First-principles data

crystal  symmetry  system  theory  remark  result  measured
AsGa₂AlN₄  P4̄m2, tetragonal  under an applied pressure of 12 GPa  LDA  -  average volume per atom 11.1 Å3/atom  -
fluorite-type CoSi2  Fm-3m  -  PBEsol  -  elastic modulus C44 91.59 GPa; Poisson's ratio from the Hill-averaged bulk and shear moduli 0.337; longitudinal sound velocity vl (polycrystalline) 7.565 km/s; polycrystalline transverse sound velocity 3.754 km/s; θD from elastic constants 539.1 K  C44 84 GPa (single crystal, 298 K, ultrasonic), Debye temperature 520 K (calorimetric, low-temperature specific heat)
GeSiO₄  Imm2, orthorhombic  -  PBE  doubtful  direction-averaged hole mass mh (harmonic mean) 2.216 m_0  -
1T-HfS₂  -  -  LDA  -  average volume per atom 20.7 Å3/atom  -
AuCu₅Sn₆  P3̄m1, trigonal  -  AM05  -  heat of formation -0.09 eV per atom  -
tetragonal LiH₂N  -  -4.5% (110) biaxial strain  r2SCAN+D4  without LO-TO splitting  highest Γ-point phonon frequency 3533 cm^-1  unstrained LiH2N (I-4): highest zone-centre phonon 3310 cm⁻¹ (powder, FT-IR transmission)
MoSTe  -  2D slab, ε_biax = -1% in plane  Stillinger-Weber (force field)  -  softest optical mode frequency at q = 0 (negative if unstable) 157.6 cm^-1  -
Sn₂WCrS₈  -  2D slab, ε_biax = +1.5% in plane  PBEsol  -  average nearest-neighbor distance ⟨dNN⟩ 2.285 angstrom; out-of-plane distance between the outermost atoms 8.889 angstrom; minimum first-shell distance around Sn 2.500 angstrom; maximum distance from Sn to its first-shell neighbors 2.524 angstrom  -
Nb2VN3  Immm  -  r2SCAN  -  DOS near EF (about ±0.2 eV) 0.390 states/eV per atom; DOS spin polarization near EF 21.32 %; highest spin magnetic moment among all atomic sites 1.873 Bohr magnetons  -
Sn5Ge4Si  R3m  -  r2SCAN+rVV10  -  DOS near EF (about ±0.2 eV) 0.131 states/eV per atom  -
alpha-MoB  -  -1.6% (001) biaxial strain  LDA  -  strain perpendicular to the (001) plane 1.150 %  -
Zn2HfSnO6  R3  +2% biaxial strain in the (0001) plane, other dimensions held  optB88-vdW  doubtful: the cells may differ in a second way, such as a distortion that only some of them made, so their differences needn't come from the stated change  calculated direct band gap 2.686 eV  -
Mg₃ZnO₄  Pm3̄m, cubic  -  HSEsol  -  calculated direct band gap 5.152 eV  -
TiC  P63mc  -  PET-OMat-S (machine-learned potential)  -  average volume per atom 12.0 Å3/atom  TiC (Fm-3m): volume 10.13 Å³/atom (diffraction)
SnBi  P6₃/mmc, hexagonal  -  r2SCAN  -  average volume per atom 31.8 Å3/atom  -
MnB₄  Immm, orthorhombic  magnetic moments reversed on every other (110) plane  PBE  -  DOS near EF (about ±0.4 eV) 0.299 states/eV per atom; highest spin magnetic moment among all atomic sites 0.000 Bohr magnetons  -